First-principles data

* Pb(HCO2)2 (P212121): r2SCAN+rVV10 mean atomic volume 11.4 A^3/atom; vs measured: volume = 11.78 Å³/atom (297 K, diffraction)
* ScRhAl(001) surface (Pnma): DFT (r2SCAN) γ_surf 1.75 J/m^2
* Mn2CoB2 (Cmmm): r2SCAN+rVV10 max. atomic moment 2.69 Bohr magnetons, saturation magnetic polarisation J_s 1.77 T, magnitude of the spin polarization at the Fermi level 52 %, energy of the lowest non-ferromagnetic order relative to the ferromagnetic state 52 meV per magnetic atom
* LaIr4B4 (P4_2/n): DFT (r2SCAN) crystal density 13.39 g/cc, E_compound − E_competing phases 10 meV/atom, cohesive energy per atom 6.99 eV/atom, density of states at the Fermi energy 0.25 per eV per atom